Computed values

## Na2TiMoO6 (Pmm2, #25)
PET-OMat-S (machine-learned potential) results
remark: without LO-TO splitting
top zone-centre optical mode: 797 cm^-1

## LaYO$_{3}$ (P3m1), under uniaxial strain of +1.5% in the [0001] direction
DFT-PBEsol results
volume: 14.7 Å³ per atom

## Sn$_{2}$PtS$_{2}$Se$_{4}$, freestanding sheet, both in-plane lattice constants changed by +3.2%
SevenNet-l3i5 (machine-learned potential) results
strain energy: 14.88 meV atom⁻¹
average in-plane stress (tensile positive): 1.679 N/m

## CuPt-ordered Ga2PAs (R3m)
DFT (LDA) results
ΔE relative to the P3m1 ordered structure (17% unlike pairs): 0.224 meV atom⁻¹

## V2S5 (I4/mmm)
PET-MAD-S 1.6 (machine-learned potential) results
volume: 28.7 Å³ per atom

## HfZr2CN2 (I4mm)
DFT-PBE results
average DOS within approximately ±0.2 eV of the Fermi level: 0.264 states/eV per atom
intraband plasma frequency ω$_{p}$ (isotropic average): 6.293 eV
in-plane Drude plasma frequency: 7.011 eV
unscreened plasma frequency along c: 4.528 eV
direction-averaged resistivity scaling figure of merit (ρ$_{0λ}$): 10.72 10⁻¹⁶ Ω m²
ρλ figure of merit for basal-plane transport: 8.797 10⁻¹⁶ Ω m²

## C14 Laves phase TiFe$_{2}$ (P6$_{3}$/mmc), +3% uniaxial deformation along [11$\bar{2}$0], cell otherwise fixed
DFT-PBEsol results
average DOS within approximately ±0.4 eV of the Fermi level: 1.323 states/eV per atom
spin polarization near the Fermi level: -10.97 %
maximum local spin moment: 1.107 μB
axial stress under uniaxial loading (tensile positive): 8.785 GPa
experiment: TiFe2 (P63/mmc): ordered moment = 1.4 μB (for Fe, the largest, on the 6h site, at 4 K)

## CoPt$_{7}$Si$_{8}$ (Pm)
LAK results
average DOS within approximately ±0.4 eV of the Fermi level: 0.241 states/eV per atom

## ordered Hf$_{0.5}$Zr$_{0.5}$O$_{2}$ (P$\bar{4}$m2), at a pressure of 12 GPa
vdW-DF results
volume: 11.1 Å³ per atom

## SnGeSiO6 (P2)
DFT-PBEsol results
electron effective mass: 0.50 m₀

## Ge2Si (I-4m2), +1% biaxial strain in the (110) plane
PBE0@PBE results
calculated E$_{g}$^dir: 1.647 eV

## ReSTe (P-6m2), at 6 GPa
PBE+D3(BJ) results
total magnetic moment per atom: 0.08 μ_B/atom